K3NbO(AsO4)2 (Pnma): calculated and measured properties

Volume. Calculations give 16.06 Å³/atom with r2SCAN and 15.97 Å³/atom with r²SCANh. Measurements give 15.96 Å³/atom (diffraction).